DFT results

ZnTeO4 (P2/c) by GGA-PBEsol -> lowest optical phonon at the zone centre (negative if imaginary) 108.8 cm⁻¹
CGe2Si2 (R3m) by GGA-PBEsol -> lowest optical phonon at the zone centre (negative if imaginary) 52.96 cm⁻¹
rhombohedral ordered Mg<sub>0.25</sub>Cd<sub>0.75</sub>Se<sub>0.75</sub>S<sub>0.25</sub> (R3m) by GGA-PBEsol -> longitudinal speed of sound in a polycrystal 3.878 km/s, transverse speed of sound in a polycrystal 1.788 km/s, elastic Debye temperature 200.6 K
MgSe2 (C2/m) by optPBE-vdW (remark: doubtful: it relaxed to a cell whose proportions differ from the given one's by over 8%) -> volume 25.5 Å³ per atom
trigonal In<sub>4</sub>Al<sub>2</sub>PBi<sub>5</sub> (P3m1) by r²SCAN -> lowest optical phonon at the zone centre (negative if imaginary) 18.29 cm⁻¹
full-Heusler MnCo<sub>2</sub>Al, +1.6% biaxial strain in the (001) plane by r²SCAN-L -> density of states within about 0.2 eV of the Fermi level 0.565 states/eV per atom, mean Fermi velocity 1.695 10⁵ m/s, spin polarisation near the Fermi level 65.29 %, largest spin moment on one atom 2.762 μB, energy relative to the unstrained cell 1.727 meV/atom, mean in-plane stress, positive in tension 3.631 GPa
trigonal TaGe (P3m1) by HSE -> volume 17.6 Å³ per atom
monoclinic barium indium oxide (C2/m) by GGA-PBEsol -> mean electron effective mass 0.29 electron masses
In2Al2P3As (Amm2), on the lattice of In2Al2P3Sb by HISS -> theoretical smallest direct gap 2.156 eV
tetragonal ordered Ta<sub>0.75</sub>Nb<sub>0.25</sub>W<sub>0.5</sub>Mo<sub>0.5</sub> (I4mm) by GGA-PBEsol -> density of states within about 0.4 eV of the Fermi level 0.713 states/eV per atom, shear modulus (Hill average) 90.45 GPa, Young's modulus (Hill average) 242.4 GPa, highest zone-centre vibration of the computed cell 249.2 cm⁻¹, energy of mixing from Ta2WMo and Nb2WMo in the P4/mmm structure -0.705 meV/atom, Poisson's ratio (Hill average) 0.340
trigonal GeAl<sub>2</sub>ZrO<sub>6</sub> (P-3m1) by MACE-MPA-0 (machine-learned potential) (remark: doubtful: it relaxed to a cell whose proportions differ from the given one's by over 8%) -> volume 11.1 Å³ per atom
tetragonal Ag<sub>2</sub>GaBO<sub>4</sub> (I-4) by PBEsol+D3 -> lowest optical phonon at the zone centre (negative if imaginary) 50.44 cm⁻¹
orthorhombic Ca<sub>2</sub>ZnO<sub>3</sub> (Pnma) by GGA-PBEsol -> volume 12.3 Å³ per atom
tetragonal NaMgTlF<sub>4</sub> (I4mm) by optB88-vdW -> formation energy -3.01 eV per atom
LiLaS2 (I41/amd) by HSE -> density 3.666 g/cm³, mean distance to the nearest neighbour 2.849 Å, lattice constant a 5.696 Å, lattice constant c 11.72 Å, mean distance from the La site to its 6 nearest neighbours 2.858 Å
orthorhombic TiMoPtAl (Pmmm) by GGA-PBEsol -> volume 14.7 Å³ per atom
rhombohedral Cu<sub>2</sub>SnBr<sub>6</sub> (R-3), at 2 GPa by r²SCAN+D3(BJ) -> volume 24.9 Å³ per atom
rhombohedral magnesium carbodiimide (R-3m), -2.4% uniaxial strain along [11-20], other dimensions held by HSE -> theoretical smallest direct gap 5.955 eV, energy relative to the unstrained cell 3.391 meV/atom, uniaxial stress, positive in tension -3.984 GPa
monoclinic AgCuC<sub>2</sub> (C2/m), on the lattice of AgCuO2 by GGA-PBEsol (remark: without LO-TO splitting) -> highest zone-center phonon frequency 823 cm⁻¹
La3AgN3 (P4/mmm, #123) by GGA-PBEsol -> density of states within about 0.2 eV of the Fermi level 0.303 states/eV per atom, shear modulus (Hill average) 62.95 GPa, Young's modulus (Hill average) 160.8 GPa, elastic constant C11 195.0 GPa, elastic constant C12 88.64 GPa, elastic constant C13 64.89 GPa
rhombohedral NaBrCl<sub>2</sub> (R-3m) by r²SCAN (remark: doubtful: it relaxed to a cell whose proportions differ from the given one's by over 8%) -> elastic constant C44 6.23 GPa
monoclinic Ga<sub>3</sub>SnCN<sub>3</sub> (Pm) by PET-OMat-S (machine-learned potential) -> shear modulus (Hill average) 99.49 GPa, Young's modulus (Hill average) 243.9 GPa, Poisson's ratio (Hill average) 0.226, Vickers hardness (empirical estimate) 15.02 GPa, longitudinal speed of sound in a polycrystal 6.786 km/s, transverse speed of sound in a polycrystal 4.038 km/s
monoclinic sodium metathioantimonite (Pm) by r²SCAN+rVV10 -> volume 23.5 Å³ per atom [experimental value: NaSbS2 (P-1): volume 23.95 Å³/atom (diffraction)]
tetragonal SrMgAu<sub>2</sub> (P4/mmm) by DFT-LDA -> formation energy -0.64 eV per atom
orthorhombic ordered Ga<sub>0.5</sub>Al<sub>0.5</sub>As<sub>0.5</sub>Sb<sub>0.5</sub> (Pmm2), -1% biaxial strain in the (001) plane by PET-OMAD-S (machine-learned potential) -> energy relative to the unstrained cell 1.358 meV/atom, mean in-plane stress, positive in tension -0.840 GPa
cubic Hf<sub>2</sub>VPt (Fm-3m) by rMS-RPBEl -> net magnetic moment 0.31 μB per atom
monoclinic SbAlB<sub>2</sub>P<sub>4</sub> (Pm) by r²SCAN -> formation energy 0.07 eV per atom
CaPd2PSb (I4mm) by r²SCAN+rVV10 -> volume 19.5 Å³ per atom
HfTiS4 (P-3m1), +3.6% biaxial strain in the (0001) plane by LDA+U -> theoretical smallest direct gap 0.458 eV
CsRbTlInO4 (P2/m) by r²SCAN (remark: doubtful) -> hole mass (harmonic mean over directions) 1.282 m_e
WHfSi2 (Imm2) by HSE -> volume 16.1 Å³ per atom
Rh5Cd (P4/mmm) by GGA-PBEsol -> lowest optical phonon at the zone centre (negative if imaginary) 84.46 cm⁻¹